Computed values

## TaCo2Cu [Fm-3m]
GGA-PBEsol results
frequency of the lowest Γ-point optical mode (negative values denote imaginary frequencies): 187.4 1/cm

## TaMo3Se8 [P-3m1, No. 164]
rev-vdW-DF2 results
computed electronic band gap: 0.0 eV

## Nb3TiS8 [P-3m1, No. 164], -3% (0001) biaxial strain, out-of-plane dimension fixed
r2SCAN+D3(BJ) results
mean NN distance: 2.422 Å
shortest Ti nearest-neighbour distance: 2.405 Å
maximum first-shell Ti–neighbour separation r_max: 2.405 Å

## Pt3Ni [P4/mmm, No. 123]
LDA results
remark: not the ground state
magnetic moment per atom: 0.2 Bohr magnetons per atom

## Hg2TlRbSb2 [P-3m1, No. 164]
GGA-PBEsol results
elastic constant C44: 11.47 GPa
Poisson's ratio νH in the Hill approximation: 0.297
aggregate compressional wave velocity VP: 2.308 km/s
S-wave velocity of the polycrystalline material: 1.239 km/s
θD from the mean sound velocity: 128.4 K

## Ar [P6_3/mmc, No. 194], at p = 8 GPa
HSE06+D3 results
atomic volume: 24 Å³ per atom

## SnCuNi2 [Pmmn, No. 59]
PET-OMat-S (machine-learned potential) results
atomic volume: 13 Å³ per atom
observed: SnCuNi2 (Fm-3m): volume = 13.05 Å³/atom (diffraction)

## CBr3F [Pnma]
LDA results
frequency of the lowest Γ-point optical mode (negative values denote imaginary frequencies): 28.53 1/cm

## Ca2BiInS5 [Cmc21]
HSE results
maximum first-shell S–neighbour separation r_max: 3.424 Å

## NiNb2HfSi4 [Pm, No. 6]
WC results
average DOS within approximately ±0.2 eV of the Fermi level: 0.375 states/eV per atom

## ordered Sr0.5Ca0.5Mg2O3 [C2/m, No. 12], biaxial ε∥ = +1.5%, (001) plane
HSE results
maximum first-shell Ca–neighbour separation r_max: 2.671 Å
strain along the (001) plane normal: -0.805 %

## Pb5Se6 [R-3m, No. 166]
vdW-DF2 results
average DOS within approximately ±0.4 eV of the Fermi level: 0.708 states/eV per atom

## CaF2 [Fm-3m, No. 225], biaxial ε∥ = -1.5%, (110) plane
LDA results
atomic volume: 13 Å³ per atom
observed: unstrained CaF2 (Fm-3m): volume = 13.59 Å³/atom (diffraction)

## Pb3Ba [Pm-3m, No. 221]
mBEEF results
remark: doubtful
average DOS within approximately ±0.2 eV of the Fermi level: 0.383 states/eV per atom
mean magnitude of the group velocity on the Fermi surface: 4.455 10⁵ m/s

## Cu3CoTi4 [I4mm, No. 107], biaxial ε∥ = +1.6%, (001) plane
r²SCAN results
average DOS within approximately ±0.2 eV of the Fermi level: 0.867 states/eV per atom
E_strained − E_unstrained: 3.505 meV/atom
average in-plane stress (σxx + σyy)/2 (tensile > 0): 2.416 GPa

## Ti2MoAl [P4/mmm]
HSE results
formation enthalpy: -0.4 eV/atom